DFT results

Compound  Space group  Case  experiment  Method  Remark  Result
CdHg3S2Te2  #160  -  -  HISS  -  average volume per atom 29.8 A^3/atom
1T-titanium disulfide  -  strained +1.2% in shear between [1-100] and [11-20]  -  r2SCAN+D3(BJ)  -  strain energy per atom 0.538 meV/atom; σ_shear 0.745 GPa
AsSb3Se4Te2  Pm  -  -  r2SCAN+D3(BJ)  -  m_e* 0.16 m_0
Hf3Si2  #127  (110) plane strained biaxially by -2%  -  HSE03  -  D(E) averaged from about 0.2 eV below to about 0.2 eV above E_F 0.568 states/eV per atom; strain energy per atom 13.70 meV/atom; average in-plane stress (tensile positive) -6.127 GPa
NiCu2  #139  -  -  DFT-r2SCAN  -  phonon-limited basal-plane resistivity at 300 K 2.914 μΩ cm; c-axis ρ_e-ph at 300 K 3.008 μΩ cm; λ_ep 0.145; mean free path l_e of conduction electrons at 300 K 25.86 nm
Hf3ZrGe4Sb4  #107  under an applied pressure of 2 GPa  -  PET-OMat-S (machine-learned potential)  -  frequency of the lowest Γ-point optical mode (negative values denote imaginary frequencies) 77.59 cm-1
ordered Mg0.75Cd0.25O  #156  -  -  DFT-HSE06  -  calculated energy band gap 2.61 eV
TaPtAl  #216  in the TaPtGa lattice  -  DFT-HSE06  -  calculated energy band gap 1.21 eV
Ba2ZnAu  #156  -  -  MACE-MPA-0 (machine-learned potential)  -  G_H 6.43 GPa; Hill-averaged Young's modulus 16.72 GPa; C11 23.04 GPa; C12 9.15 GPa; C13 8.53 GPa; C33 27.90 GPa
TaMnRh2  P4/mmm  -  -  DFT-r2SCAN  doubtful: it relaxed to a cell whose proportions differ from the given one's by over 8%  D(E) averaged from about 0.2 eV below to about 0.2 eV above E_F 0.444 states/eV per atom; average band velocity magnitude at E_F 4.637 10⁵ m/s; electron spin polarization in an energy window around E_F -81.05 %; maximum local spin moment 3.772 μ_B
Zr2AgCu  #99  -  -  DFT-PBEsol  -  enthalpy of formation -0.13 eV/atom
Ga4P2AsSb  #156  uniaxial strain ε = +2% along [1-100]  -  DFT-PBEsol  -  frequency of the lowest Γ-point optical mode (negative values denote imaginary frequencies) 40.54 cm-1
yttrium(III) selenide  #11  -  -  PET-OMAD-S (machine-learned potential)  -  bulk modulus 30 GPa
NbPd4  #87  -  -  MS2  doubtful: it includes the strain energy of another functional's geometry  enthalpy of formation -0.37 eV/atom
Zn3Al2  I4/mmm  -  -  DFT-r2SCAN  -  phonon-limited basal-plane resistivity at 300 K 3.841 μΩ cm; c-axis ρ_e-ph at 300 K 4.554 μΩ cm; λ_ep 0.456; mean free path l_e of conduction electrons at 300 K 16.47 nm
zinc sulfide  #156  (10-10) plane strained biaxially by -1.5%  unstrained ZnS (sphalerite, F-43m): band gap = 3.6 eV  mBJ  -  calculated energy band gap 3.74 eV
CoCuAl2  #67  -  -  r2SCAN+rVV10  -  D(E) averaged from about 0.2 eV below to about 0.2 eV above E_F 0.105 states/eV per atom
platinum(II) sulfate  #82  -  -  DFT-HSE06  -  calculated minimum direct band gap 3.762 eV
copper gallium diselenide  #156  -  CuGaSe2 (I-42d): highest zone-centre phonon = 257 cm⁻¹ (polarised infrared reflectivity)  DFT-r2SCAN  without LO-TO splitting  highest-frequency Γ mode without LO–TO splitting 277 cm-1
GaAl3N3P  Amm2  -  -  HSE12s  -  calculated minimum direct band gap 0.338 eV; directionally averaged hole effective mass (harmonic mean) 0.327 m_0
Cd2Pb2SSe3  #156  -  -  PET-OMAD-S (machine-learned potential)  -  average volume per atom 31.5 A^3/atom
Cd4ZnSe2Te3  #44  -  -  DFT (LDA)  -  average volume per atom 29.5 A^3/atom
Pb2Sn2CdTe5  P3m1  -  -  DFT-PBEsol  -  m_e* 0.17 m_0
ScRhPt2  #123  uniaxial strain ε = -1% along [100]  -  revTPSS  -  calculated energy band gap 0.00 eV
Zn2Si  #225  -  -  r2SCAN+D4  -  average volume per atom 16.4 A^3/atom
Mg2CdZnTe4  #156  -  -  PBEsol+U  -  m_e* 0.12 m_0
Ti3MoN2  #74  in the HfTi3N2 lattice  -  DFT-PBEsol  -  D(E) averaged from about 0.4 eV below to about 0.4 eV above E_F 0.701 states/eV per atom
Ca2In3GaTe8  Pm  +2.4% biaxial strain in the (010) plane  -  BLYP  -  strain energy per atom 4.982 meV/atom; average in-plane stress (tensile positive) 0.825 GPa
B3 zinc oxide  -  -  a = 4.47 Å (zinc-blende); ZnO (hexagonal, P63mc): density = 5606 kg/m³ (293 K)  DFT-r2SCAN  -  cell parameter a 4.564 Å; volumetric mass density 5.686 g cm⁻³; average nearest-neighbor distance 1.976 Å; minimum distance from Zn to its nearest neighbors 1.976 Å; maximum distance from Zn to its first-shell neighbors 1.976 Å
Y2Rh4AlGa3  #38  -  -  DFT-PBEsol  -  average volume per atom 17.3 A^3/atom
Ag4Zn2Si2Se3S5  #1  -  -  DD-RSH-CAM  -  calculated energy band gap 2.60 eV
CdInPSe  #160  ε = -4.5% along [0001], all other strain components zero  -  DFT-r2SCAN  -  average nearest-neighbor distance 2.529 Å; minimum distance from P to its nearest neighbors 2.491 Å; maximum distance from P to its first-shell neighbors 2.530 Å